Computed values

InGaMgO4 (space group R3m, no. 160), cadmium replacing indium (Cd_In), substitution level 1/4; HSE06; theoretical largest energy gap near the Fermi level: 2.733 eV; theoretical electronic gap between occupied and empty levels: 0.000 eV; cell spin magnetic moment: 1 Bohr magnetons; largest single-site spin moment (m_max): 0.200 Bohr magnetons
lead fluoride (PbF2) (space group Fm-3m, no. 225), (1 1 1) surface plane, 3.5 Å thick film; PW91 (remark: doubtful: it includes the strain energy of another functional's geometry); specific surface energy: 0.30 J/m2
MnP-type nickel germanide, (0 1 0) surface plane, 5.2 Å thick film; PBE; specific surface energy: 1.36 J/m2
Li5Al4 (space group P-3m1), (10-10) surface, 7.7 Å film; PBE+D3(BJ) (remark: doubtful: it includes the strain energy of another functional's geometry); specific surface energy: 1.19 J/m2
RuNiSi2 (space group P4/mmm), (110) surface, 4.1 Å film; PBEsol; work function: 5.04 eV
L11 NiCu (space group R-3m, no. 166); RPBE; magnetic moment per atom: 0.07 μB per atom
Fe3CoB2 (space group Fmm2, no. 42); MACE-MPA-0 (machine-learned potential); Hill-averaged shear modulus G_H: 152.1 GPa; modulus of elasticity (Hill average): 374.9 GPa
cubic lanthanum oxyfluoride (space group F-43m, no. 216); SevenNet-0+D3(BJ) (machine-learned potential); V/N: 15.6 Å³/atom [experimental value: LaOF (R-3m): volume 15.96 Å³/atom (diffraction)]
AuCuSn2 (space group P-3m1, no. 164), (10-10) surface plane, 3.7 Å thick film; PBEsol (remark: doubtful); density of electronic states g(E) within roughly 0.2 eV on either side of the Fermi level: 0.543 states/eV per atom
HZO (HfZrO4) (space group P21/m, no. 11), (0 1 0) surface plane, 5.4 Å thick film; LDA (remark: doubtful: it includes the strain energy of another functional's geometry); specific surface energy: 2.12 J/m2
Sn3Ge5 (space group Cm); r²SCAN; formation energy: 0.12 eV atom⁻¹
Hf2TiSnS8 (space group Cm, no. 8), atomically thin sheet, 1 monolayer; PET-MAD-S 1.6+D3(BJ) (machine-learned potential); cleavage energy E_cl: 0.35 J/m2